DFT results

Calculations on an isolated sheet of Sn3GeS4Se4 with DFT (PBEsol) (remark: doubtful) yield a conduction band minimum below the vacuum level of 5.62 eV.

Calculations on an isolated sheet of NbSe2Br2 (#2) (1-layer) with PBE+D3(BJ) yield a conduction band minimum below the vacuum level of 4.14 eV.

Calculations on an isolated sheet of Bi3Sb3Se3Te5S with DFT (PBEsol) (remark: doubtful) yield a conduction band minimum below the vacuum level of 4.41 eV.

Calculations on an isolated sheet of Sn2NBr with HSEsol yield a conduction band minimum below the vacuum level of 4.75 eV.

Calculations on the (100) surface plane of anatase hafnia (4.0 Å slab) with DFT (PBE) yield a conduction band minimum below the vacuum level of 2.78 eV. Measurements on HfO2 (phase not stated) find an electron affinity of 2.5 eV.

Calculations on the (110) surface of zinc-blende BP (F-43m) (7.9 Å film) with DFT (PBE) yield a conduction band minimum below the vacuum level of 5.14 eV.

Calculations on an isolated sheet of SbAsP2 (#1) (1-layer) with DFT-LDA (remark: doubtful) yield a conduction band minimum below the vacuum level of 3.60 eV.

Calculations on a sheet of hexagonal GaTe (P63/mmc) (1 layer) with PBEsol+D3 yield a conduction band minimum below the vacuum level of 3.78 eV.

With DFT (PBE), we obtain for the (11-20) surface plane of GaAl2PAs2 (#156) (7.9 Å slab) a conduction band minimum below the vacuum level of 4.21 eV.

Calculations on the (100) surface plane of Ag2IBr (#129) (6.4 Å slab) with HSE06@PBE yield a conduction band minimum below the vacuum level of 4.65 eV.

Calculations on the (110) surface plane of magnesium oxide (8.8 Å slab) with DFT (r2SCAN) yield a conduction band minimum below the vacuum level of 2.19 eV. As measured, MgO (Fm-3m) has an electron affinity of 1 eV.

With DFT-LDA, we obtain for the (001) surface plane of lithium gallate (#141) (8.5 Å slab) a conduction band minimum below the vacuum level of 4.48 eV.

With DFT (PBEsol), we obtain for a sheet of Sc2Sb2SeTe5 (Cm) (1 layer) (remark: doubtful) a conduction band minimum below the vacuum level of 4.78 eV.

Calculations on the (11-20) surface plane of ScInN2 (#166) (9.8 Å slab) with DFT (PBE) yield a conduction band minimum below the vacuum level of 3.73 eV.

Calculations on the (110) surface plane of R-niobium(V) oxide (#12) (11.0 Å slab) with DFT (PBEsol) yield a conduction band minimum below the vacuum level of 4.30 eV. Experimentally, Nb2O5 (phase not stated) has an electron affinity of 4.25 eV.

With DFT (r2SCAN), we obtain for the (100) surface plane of Al2SeS (#31) (7.5 Å slab) a conduction band minimum below the vacuum level of 4.38 eV.

With r2SCAN+D3(BJ), we obtain for an isolated sheet of In2TeSe (#160) (2 monolayers) (remark: doubtful) a conduction band minimum below the vacuum level of 4.10 eV.

Calculations on the (11-20) surface plane of MgBe3O4 (#156) (7.2 Å slab) with DFT-LDA yield a conduction band minimum below the vacuum level of 2.38 eV.

With DFT-LDA, we obtain for the (11-20) surface plane of InAlSb2 (#160) (4.4 Å slab) a conduction band minimum below the vacuum level of 3.96 eV.

Calculations on the (010) surface plane of Al6P2As3Sb (#8) (18.2 Å slab) with PW91 yield a conduction band minimum below the vacuum level of 3.72 eV.

Calculations on an isolated sheet of Al4Te2SeS with DFT-LDA (remark: doubtful) yield a conduction band minimum below the vacuum level of 4.05 eV.

With DFT (PBE), we obtain for the (10-10) surface plane of wurtzite gallium arsenide (7.0 Å slab) a conduction band minimum below the vacuum level of 3.87 eV. Experimentally, GaAs (F-43m) has an electron affinity of 4.07 eV (300 K).

With DFT (r2SCAN), we obtain for the (010) surface plane of Ga4AsSb3 (#8) (6.4 Å slab) a conduction band minimum below the vacuum level of 4.63 eV.

With HSE06@PBE, we obtain for the (010) surface plane of bismuth sulfoiodide (#62) (6.2 Å slab) a conduction band minimum below the vacuum level of 3.79 eV. In the lab, BiSI (Pnma) shows an electron affinity of 4.3 eV (film, nanostructure, UPS ionisation energy minus optical gap).

With HSE06@PBE, we obtain for an isolated sheet of Hf4ZrSe10 (#12) (1-layer) a conduction band minimum below the vacuum level of 4.59 eV.

Calculations on an isolated sheet of indium monotelluride (#160) (2 monolayers) with SCAN (remark: doubtful) yield a conduction band minimum below the vacuum level of 4.09 eV.

Calculations on the (110) surface of β-Mg2P2O7 (C2/m) (5.0 Å film) with DFT (PBEsol) yield a conduction band minimum below the vacuum level of 2.70 eV.

Calculations on the (10-10) surface plane of R8 silicon (H-capped slab of thickness 3.4 Å) with DFT (PBE) yield a conduction band minimum below the vacuum level of 2.79 eV.

With DFT (PBEsol), we obtain for the (010) surface plane of YCN (#12) (7.4 Å slab) a conduction band minimum below the vacuum level of 2.73 eV.

Calculations on an isolated sheet of BiSbTe3 (#160) (2 monolayers) with r2SCAN+rVV10 (remark: doubtful) yield a conduction band minimum below the vacuum level of 4.42 eV.

Calculations on an isolated sheet of orthorhombic germanium monosulfide (2 monolayers) with DFT-LDA yield a conduction band minimum below the vacuum level of 3.89 eV. Experimentally, GeS (Pnma) has an electron affinity of 4.11 eV (photoemission ionisation energy minus band gap).

With DFT (r2SCAN), we obtain for the (100) surface plane of SnSiO4 (#31) (7.4 Å slab) a conduction band minimum below the vacuum level of 5.64 eV.